Calculations on the Pt-Ni compound Pt4Ni (I4/mmm, #139) with hybrid DFT (HSE06) (remark: doubtful) yield a spin polarization near EF of -53.98 %.

With DFT-PBEsol, we obtain for LaCr7O12 (Im-3) a spin polarization near EF of 99.87 % and a maximum local spin moment of 3.119 Bohr magnetons.

With hybrid DFT (HSE06), we obtain for the Ti-Ag-Al compound TiAg2Al (P4/mmm, #123) (remark: doubtful) a spin polarization near EF of 8.82 % and a C12 of 59.60 GPa.

With MS2, we obtain for Cs2KVBr6 (cesium potassium vanadium bromide) (Fm-3m, #225) (ferromagnetically ordered) a spin polarization near EF of 99.95 % and a maximum local spin moment of 1.870 Bohr magnetons.

Calculations on CeBiTe (P4/nmm) (-4.5% biaxial strain in the (100) plane, other dimensions held) with DFT-PBEsol yield a spin polarization near EF of 83.09 %, a maximum local spin moment of 0.607 Bohr magnetons, a strain energy per atom of 54.01 meV/atom and a half-trace of the in-plane stress tensor (compression negative) of -7.093 GPa.

Calculations on the U-Ni-Sn compound UNi4Sn (F-43m, #216) with DFT-PBEsol yield a spin polarization near EF of 50.97 % and a maximum local spin moment of 1.016 Bohr magnetons.

With DFT (r2SCAN), we obtain for the Au-Ni compound Au5Ni4 (C2/m, #12) (ferromagnetically ordered) (remark: doubtful) a spin polarization near EF of -60.05 %.

With DFT (r2SCAN), we obtain for the Eu-Zn-Al compound Eu2Zn7Al (P-4m2, #115) (uniaxial strain ∥ [110]: +2%) a spin polarization near EF of 48.33 %, a maximum local spin moment of 6.842 Bohr magnetons and a uniaxial stress σ (positive in tension) of 1.120 GPa.

With rVV10, we obtain for the V-Mn-Fe compound V5MnFe4 (P4/mmm, #123) (remark: doubtful) a spin polarization near EF of 59.20 %.

Calculations on MnAu6Ag2 (C2/m) (-2.4% biaxial strain in the (100) plane) with DFT-PBEsol (remark: doubtful) yield a spin polarization near EF of -1.26 % and a strain energy per atom of 10.36 meV/atom.

In experiments on U2Rh2Sn (P4/mbm), the ordered moment is 0.53 μB (for U, at 1.9 K, by neutron diffraction, on a single crystal). With DFT (LDA), we obtain for the U-Rh-Sn compound U2Rh2Sn (P4/mbm, #127) (+4.5% isotropic strain within the (001) plane) a spin polarization near EF of 61.20 % and a maximum local spin moment of 1.050 Bohr magnetons.

With DFT (r2SCAN), we obtain for Nb5MoCo4 (P4/mmm) (on the lattice of Nb5MoRu4) a spin polarization near EF of 36.52 % and a maximum local spin moment of 1.760 Bohr magnetons.

Calculations on Cs2RhCl5 (cesium rhodium chloride) (P4/mmm, #123) with revTPSS (remark: doubtful) yield a spin polarization near EF of -49.82 %.

With hybrid DFT (HSE06), we obtain for the Li-Mn-Pd compound Li4MnPd5 (P4/mmm, #123) (remark: not the ground state) a spin polarization near EF of -2.68 % and a maximum local spin moment of 4.435 Bohr magnetons.

Calculations on the Rh-Pd compound RhPd3 (Pmmn, #59) with DFT-PBEsol yield a spin polarization near EF of -9.89 %, a Hill-averaged shear modulus GH of 63.49 GPa, a Hill Young's modulus EH of 172.9 GPa, a Poisson's ratio (Hill) of 0.362, a speed of sound (longitudinal, polycrystalline) of 4.913 km s⁻¹ and a polycrystalline transverse sound velocity of 2.286 km s⁻¹.

Calculations on DyAgCu3Au (R3m) with GAM yield a spin polarization near EF of -70.42 % and a maximum local spin moment of 4.496 Bohr magnetons.

Calculations on CrP (chromium phosphide) (I41md, #109) (with the lattice vectors of VP) with DFT-PBEsol (remark: doubtful) yield a spin polarization near EF of 10.28 %.

With v2-sregTM, we obtain for GaCoF6 (gallium cobalt fluoride) (R-3, #148) a spin polarization near EF of -99.99 % and a maximum local spin moment of 3.194 Bohr magnetons.

With DFT (r2SCAN), we obtain for CaNiO2 (calcium nickel oxide) (P4/mmm, #123) (under 12 GPa pressure) (remark: doubtful) a spin polarization near EF of -51.29 %.

With DFT (r2SCAN), we obtain for the Ni-Cu compound Ni2Cu3 (Immm, #71) (-1% isotropic strain within the (100) plane) (remark: doubtful) a spin polarization near EF of -59.24 %, a strain energy per atom of 2.381 meV/atom and a half-trace of the in-plane stress tensor (compression negative) of -3.234 GPa.

Calculations on Nb2Re2STe7 (P3m1, #156) with rVV10 (remark: doubtful) yield a spin polarization near EF of 1.16 %.

Calculations on the Hf-Fe-Rh compound Hf4Fe3Rh (P4/mmm, #123) with hybrid DFT (HSE06) (remark: doubtful) yield a spin polarization near EF of 7.27 %.

Calculations on the Tm-Pd-Pt-Bi compound Tm2PdPtBi2 (P-4m2, #115) with DFT (r2SCAN) yield a spin polarization near EF of -79.74 % and a maximum local spin moment of 1.696 Bohr magnetons.

Calculations on CsRbIrCl4Br2 (I-4m2, #119) (+2.4% isotropic strain within the (001) plane) with DFT-PBEsol yield a spin polarization near EF of -62.86 %, a maximum local spin moment of 0.518 Bohr magnetons, a strain energy per atom of 1.735 meV/atom and a half-trace of the in-plane stress tensor (compression negative) of 0.377 GPa.

With DFT-PBEsol, we obtain for Fr2CuCl5 (francium copper chloride) (P4/mmm, #123) a spin polarization near EF of 43.86 % and a maximum local spin moment of 0.288 Bohr magnetons.

Calculations on the Mn-Fe-Co-Ni compound MnFeCoNi5 (Amm2, #38) with DFT (r2SCAN) (remark: doubtful: two programs disagree under PBEsol) yield a spin polarization near EF of -47.20 %.

Calculations on the Ti-Co-Ag compound Ti5Co4Ag (P4/mmm, #123) (uniaxial strain ∥ [110]: +1.5%) with DFT-PBEsol yield a spin polarization near EF of 10.33 % and a uniaxial stress σ (positive in tension) of 1.903 GPa.

With hybrid DFT (HSE06), we obtain for GdTe2 (gadolinium telluride) (P4/nmm, #129) (uniaxial strain ∥ [001]: +2%) a spin polarization near EF of 10.70 % and a maximum local spin moment of 6.896 Bohr magnetons.

Measurements on unstrained FeGe2 (tetragonal Al2Cu type, I4/mcm) find an ordered moment of 1.2 μB (for Fe). With DFT (r2SCAN), we obtain for CuAl2-type FeGe2 (uniaxial ε_[100] = +3%, ε⊥ = 0) a spin polarization near EF of -0.25 %, a maximum local spin moment of 2.129 Bohr magnetons, a strain energy per atom of 8.568 meV/atom and a uniaxial stress σ (positive in tension) of 6.568 GPa.

Calculations on NpNi2Ge2 (neptunium nickel germanide) (I4/mmm, #139) with DFT-PBEsol (remark: not the ground state) yield a spin polarization near EF of 57.14 %.

With DFT-PBEsol, we obtain for Ca2TaTiO6 (R3) (on the lattice of Ca2TaPbO6) a spin polarization near EF of 86.40 % and a maximum local spin moment of 0.599 Bohr magnetons.

With DFT-PBEsol, we obtain for CsRb3Mn2Sb4 (cesium rubidium manganese antimonide) (Amm2, #38) a spin polarization near EF of -27.77 % and a maximum local spin moment of 3.330 Bohr magnetons.